Simulation summary

revPBE run on ZnSnPAs (I2_12_12_1) (remark: doubtful: it includes the strain energy of another functional's geometry) finished: formation energy = -0.18 eV per atom
MACE-MPA-0 (machine-learned potential) run on ordered Sr0.5Ca0.5ZrO3 (P4/mmm) finished: lowest ω_opt(Γ) (< 0 if imaginary) = -144.2 1/cm
revPBE run on cubic barium titanium oxide, +0.8% biaxial strain in the (001) plane finished: volume = 13.4 Å³ per atom [expt.: unstrained BaTiO3 (Pm-3m): volume = 13.14 Å³/atom (298 K, diffraction)]
GFN1-xTB (tight binding) run on ordered MoS1.5Se0.5 (Pmc2_1) (remark: doubtful: it relaxed to a cell whose proportions differ from the given one's by over 8%) finished: relative energy E_rel (reference: Pmm2 ordering) = 0.101 meV atom⁻¹
GGA-PBEsol run on Cd5HgS6 (P3m1) finished: calculated minimum direct band gap = 0.615 eV
SevenNet-0 (machine-learned potential) run on Cr2FeCoO6 (R3), -0.5% biaxial strain in the (11-20) plane finished: E(ε) − E(0) = 0.279 meV atom⁻¹, mean in-plane stress (negative in compression) = -0.903 GPa
DFT-LDA run on Rh (metallic rhodium) finished: near-Fermi-level density of states (DOS, window half-width ≈ 0.2 eV) = 1.240 states/eV per atom, average vF = 6.389 10⁵ m/s, modulus of rigidity (Hill average) = 185.6 GPa, isotropic Young's modulus in the Voigt–Reuss–Hill (VRH) scheme = 466.3 GPa, C11 = 505.0 GPa, C12 = 225.9 GPa [expt.: shear modulus = 149 GPa, Young's modulus = 378.93 GPa (polycrystal, 298 K), C11 = 412.6 GPa (single crystal, 300 K), C12 = 193.5 GPa (single crystal, 300 K)]
GGA-PBEsol run on cubic perovskite SrNbO3, -1% uniaxial strain along [001] finished: volume = 12.9 Å³ per atom [expt.: unstrained SrNbO3 (Pnma): volume = 13.07 Å³/atom (diffraction)]
GGA-PBEsol run on CuPt-ordered GaP0.5As0.5 finished: modulus of rigidity (Hill average) = 48.10 GPa, isotropic Young's modulus in the Voigt–Reuss–Hill (VRH) scheme = 119.4 GPa, C11 = 149.4 GPa, C12 = 45.16 GPa, C13 = 36.06 GPa
GGA-PBEsol run on rock-salt manganous oxide (Fm-3m) (remark: not the ground state; doubtful) finished: mass per unit volume = 5.756 g/cm^3 [expt.: density = 5.365 g/cm³ (rock salt, 298 K, X-ray)]
DFT-LDA run on ordered VTa0.5Nb0.5S4 (C2/m) finished: volume = 16.9 Å³ per atom
GGA-PBEsol run on ordered Zn0.5Cd0.5SnO3 (R3) finished: CBM effective mass = 0.15 mₑ
WC run on TiO2 (titanium(IV) oxide) (P4_2/nmc) finished: calculated minimum direct band gap = 2.460 eV [expt.: TiO2 (anatase, I41/amd): smallest direct gap = 3.5 eV]
GGA-PBE run on ordered Ba0.5Sr0.5TiO3 (Pmm2) (remark: doubtful: it includes the strain energy of another functional's geometry) finished: formation energy = -3.10 eV per atom
SevenNet-l3i5 (machine-learned potential) run on Nb2WCN2 (Ima2) finished: formation energy = -0.58 eV per atom
GGA-PBE run on Ag6CTe (P-6m2) finished: a = 4.657 Å, lattice constant c = 8.405 Å, mass per unit volume = 8.276 g/cm^3, average nearest-neighbor distance ⟨dNN⟩ = 2.487 Å
GGA-PBEsol run on Sb2SeTe2, 2D sheet, +1.5% biaxial strain in its plane (remark: without LO-TO splitting) finished: ω_max(Γ) = 179 1/cm
GGA-PBEsol run on ordered In0.75Ga0.25N (P3m1) finished: mass per unit volume = 6.746 g/cm^3, average nearest-neighbor distance ⟨dNN⟩ = 2.072 Å, a = 3.448 Å, lattice constant c = 11.24 Å, average distance from the N site to its 4 nearest neighbors = 2.111 Å
r²SCAN run on Sb2Te3 (antimony tritelluride), 2D sheet, +1% biaxial strain in its plane finished: conduction band minimum below the vacuum level = 4.39 eV
Stillinger-Weber (force field) run on ordered Cd0.5Zn0.5S0.5Se0.5 (P3m1), -1% biaxial strain in the (0001) plane finished: volume = 23.5 Å³ per atom
PBE+U run on Cu2MnSnO4 (Pmn21) finished: largest on-site spin moment = 4.550 μB
GGA-PBE run on La3GdPt4Bi4 (P-43m) finished: volume = 27.7 Å³ per atom
GGA-PBEsol run on WTaO4 (P-42_1m) finished: formation energy = -2.31 eV per atom
PET-OMAD-S (machine-learned potential) run on Al4P2BiSb (Pmm2) (remark: without LO-TO splitting) finished: ω_max(Γ) = 382 1/cm
PBEsol0 run on HfTi2O6 (C222), at 2 GPa finished: calculated VBM–CBM gap = 6.16 eV
GGA-PBE run on calcite-type vanadium(III) borate, no spin finished: a = 4.606 Å, lattice constant c = 14.55 Å, mass per unit volume = 4.089 g/cm^3, average nearest-neighbor distance ⟨dNN⟩ = 1.512 Å [expt.: VBO3 (R-3c): a = 4.573, c = 14.32 Å (diffraction)]
MACE-MPA-0+D3(BJ) (machine-learned potential) run on In3GaO6 (R3) finished: volume = 12.1 Å³ per atom
GLLB-SC run on ordered Mg0.5Zn0.5O (P3m1), +1% biaxial strain in the (0001) plane finished: CBM effective mass = 0.33 mₑ
SevenNet-l3i5 (machine-learned potential) run on PbGe3 (P-4m2), on the lattice of SnGe3 finished: C44 = 14.73 GPa, Poisson's ratio (Hill) = 0.412, longitudinal wave speed cL in a polycrystal = 3.645 km/s, transverse acoustic velocity vT in polycrystalline form = 1.413 km/s, θD from the mean sound velocity = 160.3 K
GGA-PBEsol run on Zn6S3SeTe2 (P3m1), +0.8% biaxial strain in the (0001) plane finished: a = 4.018 Å, lattice constant c = 19.58 Å, mass per unit volume = 4.990 g/cm^3, average nearest-neighbor distance ⟨dNN⟩ = 2.395 Å, shortest Se–neighbor distance in the first coordination shell = 2.429 Å, maximum first-shell Se–neighbour separation r_max = 2.458 Å
DFT-LDA run on Mn3Si (trimanganese silicide) (Pm-3m), on the lattice of Ni3Si finished: net magnetization = 1.01 Bohr magnetons per atom
rigid-ion Morse (force field) run on ordered Mg0.2Zn0.8O (R-3m), -0.5% biaxial strain in the (0001) plane finished: E(ε) − E(0) = 0.541 meV atom⁻¹, mean in-plane stress (negative in compression) = -1.943 GPa